Compound & Symmetry & Case & Method & Remark & Magnetic moment [μB/atom] & measured \\
\hline
Fe6Co5Ni & Cmmm & +0.5% biaxial strain in the (001) plane & DFT (r2SCAN) & - & 2.34 & - \\
α-LiFePO4 & - & (001) in-plane biaxial strain of -3% & DFT (PBEsol) & not the ground state & 0.57 & unstrained LiFePO4 (orthorhombic olivine, Pnma): saturation moment per atom = 0.6286 μB (single crystal, in a saturating field, 5 K, pulsed-field magnetization) \\
Zr2VRu3Si3 & Amm2 & +1% biaxial strain in the (001) plane & DFT (PBEsol) & - & 0.14 & - \\
Cr3S4 & - & sheet, on the lattice of Cr3Se4 & RPBE & - & 1.43 & - \\
GdV2Fe10 & Immm & - & PBE+U & - & 0.75 & GdV2Fe10 (ThMn12 type, I4/mmm): saturation moment per atom = 0.687 μB (4.2 K) \\
CuSb2VO6 & P21/c & - & PBE+U & - & 0.00 & - \\
Sr2CoMnO5 & P4/mmm & -1.2% uniaxial strain along [001] & BLYP & - & 0.61 & - \\
K3Fe2ZnF9 & P4/mmm & - & DFT (r2SCAN) & - & 0.00 & - \\